Calculated properties

PET-OMat-S (machine-learned potential) run on Co2Pd2Pt [I4mm] finished: lowest zone-centre optic mode frequency (negative when imaginary) = 80.19 cm⁻¹
TASK run on B3AlN2As2 [Pm] finished: effective mass of electrons = 0.27 mₑ
LDA run on hexagonal LiIO3, uniaxial strain ∥ [0001]: +2% finished: effective mass of electrons = 0.59 mₑ
r2SCAN run on K2BaPtO4 [I-4m2], +2% biaxial strain in the (001) plane finished: volume = 18 Å3/atom
SevenNet-l3i5+D3(BJ) (machine-learned potential) run on orthorhombic ordered Sn0.75Si0.25O2 [C222] finished: G_VRH = 57.28 GPa, Hill-averaged Young's modulus = 153.7 GPa, Poisson's ratio (Hill) = 0.341, aggregate compressional wave velocity VP = 6.478 km s⁻¹, transverse wave speed cT in a polycrystalline solid = 3.180 km s⁻¹, Debye characteristic temperature from elastic data = 457.9 K
GW (G0W0 from PBE) run on cobaltite (CoAsS) finished: theoretical Eg^dir = 1.352 eV
HSE06 run on rhombohedral GaNiMg2O6 [R3] finished: theoretical bandgap energy = 0.0 eV
r2SCAN run on rhombohedral AlCo7Nb3Ti [R3m] finished: N(E) within ~0.4 eV of EF = 1.180 states/eV per atom, spin polarization around the Fermi energy = -4.61 %, maximum atom-resolved spin moment = 1.602 μB
PBEsol run on Ag2BiGaSe4 [C2/m] finished: volume = 22 Å3/atom
SevenNet-l3i5 (machine-learned potential) run on Sr2YScAg4Zn4 [C2/m], +3.38% shear strain between [001] and [010] finished: strain-induced change in total energy = 1.642 meV per atom, shear stress τ = 0.665 GPa
PET-OMat-S (machine-learned potential) run on tetragonal SnAuCo2 [P4/mmm], (100)-plane biaxial strain: -2% (remark: without LO-TO splitting) finished: maximum zone-center phonon frequency (no LO-TO splitting) = 236 cm⁻¹
WC run on tetragonal MnTl2F4 [I4/mmm] finished: net magnetization = 0.7 μB/atom
PET-OMAD-S (machine-learned potential) run on monoclinic IrSr2 [C2/m] finished: G_VRH = 15.27 GPa, Hill-averaged Young's modulus = 39.29 GPa, relative total energy (Fm-3m phase taken as zero) = -69.44 meV per atom, Poisson's ratio (Hill) = 0.286, aggregate compressional wave velocity VP = 2.761 km s⁻¹, transverse wave speed cT in a polycrystalline solid = 1.511 km s⁻¹
PBEsol run on monoclinic Al2Ga2NP3 [Cm], (100)-plane biaxial strain: +1% finished: volume = 18 Å3/atom
r2SCAN run on tetragonal Mo2Ba2PO5 [P4/mmm] finished: N(E) within ~0.2 eV of EF = 0.257 states/eV per atom
PBEsol run on Rb2MoOCl5 [I4mm] finished: theoretical bandgap energy = 0.5 eV
PBEsol run on rhombohedral Be2KBO3F2 [R32], R32 phase prior to relaxation finished: volume = 12 Å3/atom; vs measured: volume 11.78 Å³/atom (diffraction)
r2SCAN run on trigonal Al3In3P4As2 [P3m1] finished: reciprocal of the direction-averaged inverse hole effective mass = 0.288 mₑ
r2SCAN+D3(BJ) run on monoclinic C3H3BrN2O3 [P2_1/m] (remark: doubtful) finished: reciprocal of the direction-averaged inverse hole effective mass = 2.804 mₑ
LDA run on monoclinic SnGa2Y3Ge [Cm] finished: volume = 22 Å3/atom
r2SCAN run on monoclinic ZnBeSe2 [Cc] finished: volume = 20 Å3/atom
SevenNet-0 (machine-learned potential) run on HfGeO4 [Pc] finished: formation enthalpy = -2.6 eV/atom
GW (G0W0 from r2SCAN) run on AgMgPS2O2 [C2] finished: theoretical bandgap energy = 4.3 eV
LDA+U run on Cr2Ga2SeS5 [Cm], spins ferromagnetic finished: net magnetization = 0.6 μB/atom